Simulation summary

cubic O4SiTi (F-43m) (at 2 GPa) was studied in GGA-PBEsol (remark: without LO-TO splitting), where its highest zone-center phonon frequency equals 1097 cm-1. HfZr2TiO8 (P-42m) was studied in GGA-PBEsol, where its volume equals 10.7 Å³/atom. SnSi3O8 (P3m1) was studied in r²SCAN+rVV10, where its calculated band gap equals 3.85 eV. An isolated sheet of SSeW (biaxially strained in plane by -1.6%) was studied in PET-MAD-S 1.6 (machine-learned potential) (remark: without LO-TO splitting), where its highest zone-center phonon frequency equals 406 cm-1. Sn4Se5Te3 (Pm) was studied in LDA, where its calculated band gap equals 0.00 eV. Within rev-vdW-DF2, orthorhombic intermetallic Co2Ni3Al5 (Cmmm) is found to have a density of states within about 0.2 eV of the Fermi level of 0.459 states/eV per atom. rhombohedral CCrHf4N4 (R3m) (constrained to the Hf4TiCN4 lattice) was studied in GGA-PBE, where its net magnetic moment equals 0.23 μB/atom. Within GGA-PBE, cubic lutetium nickel phosphide (LuNiP) (F-43m) (remark: without LO-TO splitting) is found to have a highest zone-center phonon frequency of 235 cm-1. rhombohedral BiO14Pb4Sb3 (R-3m) was studied in MACE-MPA-0+D3(BJ) (machine-learned potential), where its shear modulus (Hill average) equals 57.24 GPa, its Young's modulus (Hill average) equals 149.8 GPa, its elastic constant C11 equals 203.3 GPa, its elastic constant C12 equals 90.77 GPa, its elastic constant C13 equals 96.00 GPa and its elastic constant C33 equals 202.4 GPa. Within LDA, In2AlBN4 (Pm) (remark: doubtful) is found to have a hole mass (harmonic mean over directions) of 0.952 m_e. Within EAM (force field), monoclinic intermetallic Co2Pt2PdNi (C2/m) (at 6 GPa) is found to have a volume of 12.5 Å³/atom. MoReS2Te2 (P3m1) (+1.6% uniaxial strain along [0001]) was studied in PBE+D3(BJ), where its density of states within about 0.2 eV of the Fermi level equals 0.430 states/eV per atom, its energy relative to the unstrained cell equals 0.992 meV/atom and its uniaxial stress, positive in tension equals 0.985 GPa. Within LDA, tetragonal GeInScSe4 (I-4m2) ((001) in-plane biaxial strain of +3%, no out-of-plane cell relaxation) (remark: doubtful) is found to have a density of states within about 0.2 eV of the Fermi level of 0.247 states/eV per atom. Within HSE06@PBE, hexagonal Na3P is found to have a calculated band gap of 1.15 eV. Within GGA-PBE, HfSnSi2O8 (I-4m2) (-3.6% biaxial strain in the (001) plane, other dimensions held) (remark: without LO-TO splitting) is found to have a highest zone-center phonon frequency of 1071 cm-1. monoclinic GeSi3Ti3Zr (Pm) ((001) biaxial strain, ε = +3.6%) was studied in GGA-PBE, where its density of states within about 0.2 eV of the Fermi level equals 0.401 states/eV per atom. tetragonal silver tin chloride (Ag2SnCl6) (P4/mnc) was studied in rSCAN (remark: doubtful: it includes the strain energy of another functional's geometry), where its formation energy equals -0.87 eV/atom. Experimentally, Cr2O3 (corundum, R-3c) at ambient pressure has an ordered moment of 2.76 μB (for Cr, extrapolated to 0 K). Within mBJ, corundum-type Cr2O3 (at 10 GPa) is found to have a largest spin moment on one atom of 2.701 μB. Measurements on ZnO (P63mc) find a volume of 11.90 Å³/atom (293 K, diffraction). Within r²SCAN, zinc oxide (ZnO) is found to have a volume of 11.9 Å³/atom. Within GGA-PBEsol, rhombohedral Al3Fe3O4Te4 (R3m) is found to have a density of states within about 0.4 eV of the Fermi level of 0.514 states/eV per atom, a spin polarisation near the Fermi level of -38.45 % and a largest spin moment on one atom of 3.084 μB. cubic manganese platinum arsenide (MnPtAs) (F-43m) (AFM, alternating (111) planes) was studied in GGA-PBE, where its density of states within about 0.4 eV of the Fermi level equals 0.530 states/eV per atom and its largest spin moment on one atom equals 3.735 μB. Within vdW-DF-cx, orthorhombic GeO6Pb2Zr (Amm2) (Amm2 ordered phase, 50% dissimilar pairs) is found to have a mean electron effective mass of 0.40 m_e. tetragonal ordered Cd0.5Zn0.5Te (P-4m2) (ε_[100] = -0.5%, uniaxial) was studied in GGA-PBEsol, where its lowest optical phonon at the zone centre (negative if imaginary) equals 43.15 cm⁻¹. TiBrCl (P4/nmm) was studied in HSE06, where its calculated band gap equals 3.34 eV. trigonal palladium nickel silicide (PdNi7Si4) (P-3m1) (at 5 GPa) was studied in MS2, where its volume equals 10.7 Å³/atom. tetragonal iron nickel boride (FeNiB2) (I-4m2) ((001) biaxial strain, ε = -2.4%) was studied in GGA-PBE, where its lattice constant a equals 2.883 Å, its lattice constant c equals 15.05 Å, its density equals 7.227 g/cm³, its mean distance to the nearest neighbour equals 1.950 Å, its shortest distance from Ni to its first shell of neighbours equals 2.127 Å and its longest distance from Ni to its first shell of neighbours equals 2.202 Å. wurtzite SiGe (P63mc) was studied in rev-vdW-DF2, where its lowest optical phonon at the zone centre (negative if imaginary) equals 69.63 cm⁻¹. Within rev-vdW-DF2, tetragonal bismuth aluminum oxide (BiAlO3) (P4mm) is found to have a calculated band gap of 1.92 eV. HfSn2 (P6222) (+1.2% biaxial strain in the (0001) plane) was studied in r²SCAN, where its density of states within about 0.2 eV of the Fermi level equals 0.393 states/eV per atom and its mean in-plane stress, positive in tension equals 2.571 GPa. rhombohedral ordered Sc0.5In0.5N (R-3m) was studied in PBE0+D3(BJ)-ATM, where its calculated band gap equals 3.75 eV. Experiment gives unstrained O3PbTi (P4mm) a volume of 12.66 Å³/atom (90 K, diffraction). Within PET-OMat-S+D3(BJ) (machine-learned potential), tetragonal perovskite O3PbTi (ε_[110] = +0.8%, uniaxial) is found to have a volume of 12.8 Å³/atom. In experiments on CSi (3C, F-43m), the smallest direct gap is 6.0 eV (298 K). 15R-CSi was studied in HSE06, where its calculated smallest direct gap equals 4.301 eV.